compound; space group; system; experimental value; functional; computed bandgap energy [eV]
CsCuTe; P-6m2; -; -; HSE06; 1.49
tetragonal ordered Ga0.6Al0.4N; I-4m2; at 4 gigapascals; Ga0.6Al0.4N (alloy, wurtzite, P63mc): band gap 4.22 eV (film, 295 K, optical transmission); mBEEF; 3.10
rutile SnO2; -; -; optical gap 3.63 eV (powder, diffuse reflectance); HSE06; 2.90
monoclinic InPt2F8; C2/m; ε_biax = +2% in the (010) plane; -; PBEsol; 0.00
rhombohedral Ti2NbC2; R-3m; -; -; HSE06; 0.00
tetragonal ordered Cs2Te0.5Se0.5; P4/mmm; -; -; HISS+SOC; 2.70
InGa3AlAs5; R3m; -; -; B3LYP; 0.78
trigonal LaCsSe2; P-3m1; -; -; HSE06; 3.08
CoSn2I6; C2/m; -; -; M08-SO; 4.51
monoclinic MgBaTeSe; Pm; -; -; PBEsol+D3(BJ); 1.35
ilmenite-type ZnSiO3; -; -; -; HSE06; 5.93
monoclinic InCuBeSe3; Cm; with the lattice vectors of BeCuGaSe3; -; PBEsol; 0.57
rhombohedral AgCu4Sr; R3m; -; -; PBEsol+D3(BJ); 0.00
monoclinic AgSrO2; C2/m; -; -; DD-r2SCANH; 1.44
tetragonal ordered Sc0.2Ga0.8N; I-4m2; with the lattice vectors of ScAl4N5; -; HSE06; 3.46
cubic RhNa2; Fm-3m; -; -; SCAN; 0.00